Q: What does HSE06 give for WSb2O6 (Pc)?
A: The calculated E<sub>gap</sub> is 2.72 eV.
When WSb2O6 (P-1) is measured, the band gap is 2.38 eV (nanostructure, UV-vis absorption edge of a suspension).

Task: estimate the r²SCAN result for orthorhombic ZrSr<sub>2</sub>O<sub>4</sub> (Pbca) (remark: without LO-TO splitting).
Answer: highest optical phonon frequency at Γ 781 cm⁻¹

Q: What does r2SCAN+rVV10 give for CdGeP<sub>2</sub> chalcopyrite?
A: The averaged effective mass of the heavier carrier type (electron or hole) is 0.34 m_e.

Q: What does r²SCAN give for ZnC4O4 (I-4)?
A: The calculated density is 2.72 g cm⁻³, the E<sub>hull</sub> (compound itself excluded from the hull) is 377 meV per atom and the E<sub>coh</sub> per atom is 5.54 eV/atom.

Q: What does HSE06 give for tetragonal ordered Ga<sub>0.5</sub>Al<sub>0.5</sub>Cl<sub>2</sub> (I4<sub>1</sub>/a)?
A: The calculated smallest valence-to-conduction band separation at the same k-point is 5.33 eV.

Q: What does HSE06 give for hexagonal CsAlF4 (P-62m)?
A: The calculated smallest valence-to-conduction band separation at the same k-point is 9.22 eV, the calculated density is 3.97 g cm⁻³ and the E<sub>hull</sub> (compound itself excluded from the hull) is -10 meV per atom.

Task: estimate the r²SCAN result for orthorhombic Al<sub>4</sub>Sb<sub>2</sub>O<sub>9</sub> (Pbam).
Answer: calculated density 4.68 g cm⁻³, E<sub>hull</sub> (compound itself excluded from the hull) 0 meV per atom and E<sub>coh</sub> per atom 5.69 eV/atom

Q: What does r²SCAN give for tetragonal Mn<sub>2</sub>Ba<sub>2</sub>OSe<sub>2</sub>F<sub>2</sub> (I4/mmm)?
A: The calculated density is 5.54 g cm⁻³, the E<sub>hull</sub> (compound itself excluded from the hull) is -14 meV per atom and the E<sub>coh</sub> per atom is 4.82 eV/atom.

Q: What does anisotropic Eliashberg theory in PBEsol give for tetragonal CoCaSi (P4/nmm)?
A: The T<sub>c</sub> (aniso. Eliashberg) is 0.1 K.

Task: estimate the G₀W₀@r2SCAN result for delafossite AgRhO2 (R-3m).
Answer: minimum direct gap from r²SCAN-based G₀W₀ 1.65 eV and difference between the direct and fundamental band gaps (G0W0 from r2SCAN) 0.19 eV

Task: estimate the r²SCAN result for monoclinic CuTmLi<sub>4</sub>O<sub>4</sub> (C2/m) (remark: 4f moments left out).
Answer: net magnetization 0.00 Bohr magnetons per atom

Task: estimate the r²SCAN result for triclinic ZnLiI<sub>7</sub> (P1).
Answer: clamped-ion dielectric permittivity ε(∞) 4.91, wavenumber of the lowest optical phonon at the Γ point 18 cm⁻¹ and highest phonon frequency at Γ with the non-analytical term correction 239 cm⁻¹

Q: What does r2SCAN+rVV10 give for tetragonal PdLaSb<sub>2</sub> (P4/nmm)?
A: The net magnetization is 0.00 Bohr magnetons per atom.

Task: estimate the r2SCAN+rVV10 result for PrRhCd2 (Fm-3m) (remark: 4f moments left out).
Answer: net magnetization 0.00 Bohr magnetons per atom

Q: What does r²SCAN give for AgScS2 (R-3m)?
A: The clamped-ion dielectric permittivity ε(∞) is 8.04.

Task: estimate the LDA result for orthorhombic UBC (Cmcm).
Answer: 1/α at 30.4 nm (TDDFT) 17.4 nm, 1/α at 58.4 nm (TDDFT) 8.8 nm, TDDFT reflectance at 30.4 nm 2.77 % and TDDFT reflectance at 58.4 nm 13.6 %

Q: What does PBEsol give for rhombohedral Pd<sub>3</sub>Ca<sub>2</sub>Ge (R-3m)?
A: The intrinsic resistivity at 300 K is 12.8 uOhm cm.

Task: estimate the r2SCAN+rVV10 result for orthorhombic HgCsTeF (Cmc2<sub>1</sub>).
Answer: calculated density 6.22 g cm⁻³, E<sub>hull</sub> (compound itself excluded from the hull) 86 meV per atom and E<sub>coh</sub> per atom 2.66 eV/atom

Task: estimate the r²SCAN result for MgTi4N5 (Immm).
Answer: ΔH<sub>f</sub> -1.80 eV/atom

Task: estimate the r²SCAN result for tetragonal Ru<sub>2</sub>LaAs<sub>2</sub> (I4/mmm).
Answer: net magnetization 0.00 Bohr magnetons per atom

Q: What does r²SCAN give for NaLiBi2 (P4/mmm)?
A: The net magnetization is 0.00 Bohr magnetons per atom.

Q: What does vdW-DF-cx give for orthorhombic ZnCaSi<sub>2</sub> (Cmcm)?
A: The volume per atom is 18.5 Å³/atom.

Q: What does r²SCAN give for tetragonal Ba<sub>2</sub>H<sub>2</sub>ICl (P4mm)?
A: The r2SCAN electronic dielectric constant is 3.68.

Task: estimate the r²SCAN result for Ca3Au3InAs2 (P-62m).
Answer: ΔH<sub>f</sub> -0.88 eV/atom